Computed values

According to BEEF-vdW, ordered Cs0.5Rb1.5KAs (space group #156) (under 3 GPa pressure) has a computed band gap of 0.2 eV.

When unstrained ScPdSb (F-43m) is measured, the band gap is 0.23 eV. At the SCAN level, half-Heusler ScPdSb (under biaxial strain of +1% in the (001) plane) shows a computed band gap of 0.3 eV.

As measured, unstrained C (diamond, Fd-3m) has a band gap of 5.5 eV (298 K). According to MS0, C (space group #227) (under biaxial strain of +2.4% in the (110) plane) has a computed band gap of 4.8 eV.

At the DFT-HSE06 level, MgAl2O4 spinel (under biaxial strain of -2% in the (110) plane) shows a computed band gap of 7.3 eV.

According to DFT (LDA), Li2CdSnSe2Te2 (space group #5) has a computed band gap of 0.9 eV.

According to DFT-HSE06, ScSbFe2O6 (space group R3) (remark: not the ground state) has a computed band gap of 0.0 eV.

In the lab, Cd0.4Zn0.6O (alloy, wurtzite, P63mc) shows an optical gap of 2.95 eV (direct, electrodeposited polycrystalline film, optical transmission). At the DD-RSH-CAM level, Cd2Zn3O5 (space group Cm) (+2.4% uniaxial strain along [100], other dimensions held) shows a computed band gap of 2.4 eV.

According to HISS, CuCl3 (space group #12) (-3.6% [001] uniaxial strain, lateral dimensions fixed) has a computed band gap of 1.9 eV.

At the GW (G0W0 from HSE06) level, ordered Zn0.5Hg0.5C2N2Se1.5S0.5 (space group #1) shows a computed band gap of 4.5 eV.

According to DD-RSH-CAM, CuInGeS4 (space group #82) (under biaxial strain of +2% in the (100) plane) has a computed band gap of 2.8 eV.

According to DD-r2SCANH, stannite Cu2CdSiTe4 (space group I-42m) has a computed band gap of 1.2 eV.

According to DFT-HSE06, V6NiPt (space group #200) has a computed band gap of 0.0 eV.